Crystal	Space group	Theory	Average volume per atom [Å3/atom]	measured
Ba2ThAg2Se5	C2/m	PBEsol	27.7	-
MoMn2B4	Immm	PBEsol	8.3	-
Sn3Pt2S10	C2/m	SevenNet-0+D3(BJ) (machine-learned potential)	20.5	-
Zr2CrZn	P4/mmm	PET-OMat-S (machine-learned potential)	18.0	-
Ca2LaZn3 intermetallic	P4/mmm, tetragonal	r2SCAN	25.1	-
LaYRhCu intermetallic	F-43m, cubic	r2SCAN+SOC	22.0	-
La2HfRuAs2O2	P-4m2	r2SCAN	19.3	-
ilmenite-type CaSnO3	-	PBEsol	13.3	volume 13.29 Å³/atom (diffraction)
Co2NiPtCu6	Pm	r2SCAN	11.7	-
cadmium zinc sulfide (CdZn4S5)	Imm2, orthorhombic	Stillinger-Weber (force field)	20.7	-
Cd5S4Se	I-4, tetragonal	Stillinger-Weber (force field)	25.4	-
rubidium palladium oxide (Rb2PdO2)	Immm, orthorhombic	SevenNet-0 (machine-learned potential)	19.2	-